Calculated properties

HISS gives ferroelectric Sn2P2S6 (at the r2SCAN geometry) a calculated minimum vertical gap between the valence and conduction bands of 3.18 eV.
Experiment gives OsNaO3 (Pnma) a = 5.384, b = 7.58, c = 5.328 Å (synchrotron powder XRD, on the paper's own axes). r²SCAN+D3 gives OsNaO3 in Pnma, no. 62 a lattice parameter along the a axis of 5.362 Å, a b-axis lattice constant of 7.539 Å and a c-axis length of 5.294 Å.
As measured, Bi12GeO20 (I23) has a C44 of 25.52 GPa. HSE06 gives Bi12GeO20 in I23 an elastic modulus C33 of 119 GPa, an elastic modulus C44 of 20.9 GPa and an elastic modulus C66 of 20.9 GPa.
Measurements on TiMnO3 (R-3) find an ordered moment of 4.6 μB (for Mn, neutron diffraction). PBE+U predicts that pyrophanite (TiMnO3) in R-3, no. 148 has a Mn spin magnetic moment m_s of 4.18 Bohr magnetons.
In experiments on V6O13 (C2/m), the volume is 11.49 Å³/atom (diffraction). LAK predicts that V6O13 in C2/m, no. 12 has an atomic volume of 11.7 Å^3/atom.
Measurements on PbTiO3 (P4mm) find a = 3.899, c = 4.15 Å (298 K, diffraction). vdW-DF3-opt2 gives tetragonal PbTiO3 in P4mm a lattice parameter along the a axis of 3.892 Å and a c-axis length of 4.216 Å.
In the lab, InSb (F-43m) shows a formation enthalpy of -31.13 kJ/mol (298 K). SCAN predicts that zincblende InSb in F-43m, no. 216 has a formation enthalpy of -0.18 eV atom⁻¹.
When SrF2 (Fm-3m) is measured, the highest zone-centre phonon is 383 cm⁻¹ (fluorite, 300 K). revTPSS gives cubic SrF2 (remark: without LO-TO splitting) a highest-frequency Γ mode without LO–TO splitting of 277 cm^-1.